Calculated properties

* SrPbSO6 (P312): DFT-HSE06 mean atomic volume 13.3 Å3/atom
* ordered Cd0.8Zn0.2S0.4Te0.6 (R3m): DFT-r2SCAN mean atomic volume 29.8 Å3/atom
* ScInAlN3 (P3m1): DFT (LDA) mean atomic volume 10.5 Å3/atom
* Hg2Mg4SeTe5 (P3m1), uniaxial strain ∥ [11-20]: +1.6%: DFT-PBEsol mean atomic volume 32.8 Å3/atom
* γ-Si3N4 (Fd-3m): AM05 mean atomic volume 8.3 Å3/atom; vs observed: Si3N4 (P63/m): volume = 10.40 Å³/atom (295 K, diffraction)
* ordered ZnSe0.2Te0.8 (R-3m): DFT-r2SCAN mean atomic volume 22.5 Å3/atom
* CoPt (Pmma): DFT-HSE06 mean atomic volume 14.2 Å3/atom; vs observed: CoPt (P4/mmm): volume = 13.34 Å³/atom (diffraction)
* Mg5In (R32): MS0 mean atomic volume 22.5 Å3/atom
* L21 TiCu2Al, biaxially strained by -0.8% in the (001) plane: EAM (force field) mean atomic volume 14.6 Å3/atom; vs observed: unstrained TiCu2Al (Fm-3m): volume = 13.66 Å³/atom (diffraction)
* Tl2H2I3Br (Fmm2), biaxially strained by -1% in the (001) plane: DFT-HSE06 mean atomic volume 33.7 Å3/atom
* Ti2AgCuGa2 (P-6m2), pressurized to 12 GPa: r²SCAN+SOC mean atomic volume 14.2 Å3/atom
* Fr2MoAgCl6 (Fm-3m): DFT-PBEsol mean atomic volume 27.1 Å3/atom